First-principles data

InTe (indium monotelluride) [C2/m] by vdW-DF2 => atomic volume 41.6 A^3/atom [observed: InTe (Fm-3m): volume 29.22 Å³/atom (diffraction)]
Ga8Al2N4As5P [Pm] by PBEsol => atomic volume 17.6 A^3/atom
copper indium gallium telluride (Cu2InGa3Te8) [F222] by MACE-MPA-0 (machine-learned potential) => atomic volume 31.3 A^3/atom
Zr3Co2PtAl3 [P-62m] by PBEsol => atomic volume 16.1 A^3/atom
lithium gold sulfide (LiAuS2) [C2/m] by HSE06 => atomic volume 19.4 A^3/atom
vanadium telluride (VTe5) [Cmcm] by r2SCAN+D3(BJ) => atomic volume 31.4 A^3/atom
HfO2 (hafnia) [P4/nbm] by PBEsol => atomic volume 10.9 A^3/atom [observed: HfO2 (P21/c): volume 11.53 Å³/atom (diffraction)]
Co-Ni-Al compound CoNiAl2 [P4/mmm] by PBEsol => atomic volume 11.5 A^3/atom
indium tin oxide (In2Sn2O7) [C2/m] by HSE06 => atomic volume 14.9 A^3/atom
niobium copper silicide (Nb2CuSi2) [Immm] by PET-OMAD-S (machine-learned potential) => atomic volume 14.4 A^3/atom
Nb-Cu-Al compound NbCu2Al [P4/mmm] by PBEsol => atomic volume 13.6 A^3/atom
Rb2TcBr2I4 [C2/m] by r2SCAN+D3(BJ) => atomic volume 35.7 A^3/atom
Mg2SSe [Pmmn] by PBEsol => atomic volume 18.8 A^3/atom
CsRbAgAuSSe [P1] by HSE06 (remark: doubtful: the cells may differ in a second way, such as a distortion that only some of them made, so their differences needn't come from the stated change) => atomic volume 39.2 A^3/atom
Hf6RuS [P-1] by PBEsol => atomic volume 19.7 A^3/atom
Ti-Nb-Mn compound TiNbMn4 [P-3m1] by HISS (remark: doubtful: the cells may be in different spin or electronic states, so their differences needn't come from the stated change) => atomic volume 12.3 A^3/atom
Fe-Pt-Ga compound FePt3Ga [C2/c] by PBEsol => atomic volume 14.3 A^3/atom
iridium boride (IrB3) [P63/mmc] by PET-OMat-S (machine-learned potential) => atomic volume 8.6 A^3/atom
AuAsSe [Pca21] by rev-vdW-DF2 => atomic volume 23.3 A^3/atom
Cd3STe2 [P3m1] by Stillinger-Weber (force field) => atomic volume 30.7 A^3/atom
hafnium zirconium sulfide (HfZrS4) [Cm] by r2SCAN+D3(BJ) => atomic volume 22.7 A^3/atom
Tl2LiAgIBrCl2 [Pmm2] by vdW-DF-C09 => atomic volume 28.7 A^3/atom
titanium iridium silicide (TiIrSi) [P-62m] by PET-MAD-S 1.6 (machine-learned potential) => atomic volume 14.4 A^3/atom
Mg2GaAl3O8 [R3m] by PBEsol => atomic volume 9.6 A^3/atom
Cr-Mn compound Cr2Mn [P-3m1] by PBEsol => atomic volume 10.9 A^3/atom
Cd2Nb2O7 (cadmium pyroniobate) [C2/m] by WC => atomic volume 15.4 A^3/atom [observed: Cd2Nb2O7 (Fd-3m): volume 12.67 Å³/atom (diffraction)]
cesium lithium copper bromide (CsLiCu2Br4) [I222] by PET-OMat-S+D3(BJ) (machine-learned potential) => atomic volume 30.5 A^3/atom
tantalum vanadium nitride (TaV2N3) [R32] by LAK => atomic volume 9.6 A^3/atom
Ta2MoGa2 [P4/mbm] by PBEsol => atomic volume 15.9 A^3/atom
Li2Cu2In8As3PS8 [Pm] by PET-OMat-S (machine-learned potential) => atomic volume 24.5 A^3/atom
magnesium zirconium antimonide (MgZrSb2) [P-3m1] by r²SCAN => atomic volume 25.6 A^3/atom
Nb-V-Rh-In compound NbV3Rh4In2 [Amm2] by PET-MAD-S 1.6 (machine-learned potential) => atomic volume 15.3 A^3/atom